Hf4W2Al5Sn (C2), middle pair by r2SCAN -> density of states within about 0.4 eV of the Fermi energy 0.534 states/eV per atom, defect–defect interaction energy (negative if attractive) -0.058 eV
tetragonal Ag2CuTiS4 (I-42m, #121), Cr on the Ti site, 1/4 substitution by r2SCAN -> density of states within about 0.4 eV of the Fermi energy 0.463 states/eV per atom
orthorhombic Ba4PdAu3 (Pmm2, #25) by r2SCAN -> lattice parameter a 4.479 angstrom, b 4.858 angstrom, cell length c 12.11 angstrom, density ρ 7.858 g cm⁻³, mean nearest-neighbour (NN) spacing 3.206 angstrom, mean interatomic distance between barium and its 7 nearest neighbouring atoms 3.405 angstrom
MgZr2Pd9 (P4/mmm), neutral Zr vacancy, 24-atom cell by r2SCAN-L -> density of states within about 0.4 eV of the Fermi energy 0.778 states/eV per atom
orthorhombic La5PdCu2 (Fmmm, #69), neutral La antisite on the Cu site, 32-atom cell, chemical potentials of the pure elements by PET-MAD-S 1.6 (machine-learned potential) (remark: doubtful: it relaxed to a cell whose proportions differ from the given one's by over 8%) -> E_f 0.81 eV
SrMgAg, thin (100)-oriented layer, ~9 Å thick, indexed on the ordered crystal's axes, outermost Ag replaced by Hg by PBEsol -> vacuum work function 3.09 eV
PbGaF5 (C2/c) by r2SCAN (remark: doubtful: it relaxed to a cell whose proportions differ from the given one's by over 8%) -> atomic volume 15.1 Å³/atom
orthorhombic LaCuO3 (Imma, #74), Zn on the Cu site, 1/8 substitution by PBEsol -> density of states within about 0.4 eV of the Fermi energy 0.257 states/eV per atom
CaMnP2O7 (P-1) by PBEsol -> lattice parameter a 6.507 angstrom, b 6.578 angstrom, cell length c 6.689 angstrom [observed: a = 6.562, b = 6.604, c = 6.61 Å (X-ray diffraction, on the paper's own axes)]
orthorhombic Y6Ir3Co2NiZn3 (Imm2, #44) by SOGGA (remark: doubtful: it includes the strain energy of another functional's geometry) -> mixing enthalpy with respect to Imm2 Y2IrCoZn and Imm2 Y2IrNiZn 0.110 meV per atom
hexagonal Mg3AlB8 (P6/mmm, #191), neutral H interstitial, supercell of 48 atoms by PBEsol+D3 -> density of states within about 0.4 eV of the Fermi energy 0.168 states/eV per atom
orthorhombic La2Co3Ir3Rh4 (Imm2, #44) by PBEsol -> E_f -0.19 eV per atom
rhombohedral Zr2Ti2VN5 (R-3m, #166), neutral missing vanadium atom, supercell of 40 atoms by HSE06 -> density of states within about 0.4 eV of the Fermi energy 0.309 states/eV per atom
monoclinic CoNi2Si6(100) surface (C2/m, #12), slab thickness = 5.7 Å by PBEsol (remark: doubtful) -> density of states within about 0.2 eV of the Fermi energy 0.483 states/eV per atom
In2Ga2As3Sb (Cm) by PBEsol -> atomic volume 26.9 Å³/atom
orthorhombic Pd3Cu5 (Cmmm, #65), neutral missing Cu atom (site 3 of 3), Pd-rich limit, 32-atom supercell by SevenNet-l3i5 (machine-learned potential) -> E_f 0.85 eV